DFT results

| Crystal | Symmetry | Case | Theory | Remark | Calculated Eg [eV] | experiment |
|---|---|---|---|---|---|---|
| Co2PtPd | P4/mmm | - | PBEsol | - | 0.00 | - |
| SrAg2GaS4 | I-42m | - | HSE06 | - | 0.00 | - |
| TaMoS2Se2 | P2/m | two-dimensional (2D) nanosheet, 3-layer-thick film | rev-vdW-DF2 | - | 0.00 | - |
| Cs2SnCl6 | P-3m1 | (10-10) facet, film thickness 12.5 Å | r2SCAN+SOC | - | 3.29 | bulk Cs2SnCl6 (vacancy-ordered double perovskite, Fm-3m): band gap 3.9 eV |
| Y3Ge2Si2 | C2/m | (0 0 1) facet, film thickness 6.7 Å | r2SCAN | - | 0.00 | - |
| AgAlSe2 | P3m1 | (11-20) facet, film thickness 7.4 Å | optB88-vdW | doubtful: the cells may differ in a second way, such as a distortion that only some of them made, so their differences needn't come from the stated change | 2.26 | bulk AgAlSe2 (I-42d): band gap 2.55 eV |
| face-centered cubic Pd | - | (3 1 1) facet, film thickness 5.8 Å | HSE06 | - | 0.00 | bulk Pd (Fm-3m): band gap 0 eV (a metal, no gap) |
| Ba2SrBi2 | P-3m1 | - | QSGW | - | 0.73 | - |
| Ti3TaNb2Ru6 | P-3m1 | - | r2SCAN | - | 0.00 | - |
| Ti2NbSn | Cmcm | (0 0 1) facet, film thickness 4.7 Å | PBEsol | - | 0.00 | - |
| Li2ZnSi | F-43m | (1 1 0) facet, film thickness 4.2 Å | HSE06 | - | 0.00 | - |
| In4NP3 | - | (11-20) film, about 10 Å thick, with Sb for the outermost P | r2SCAN | - | 0.86 | - |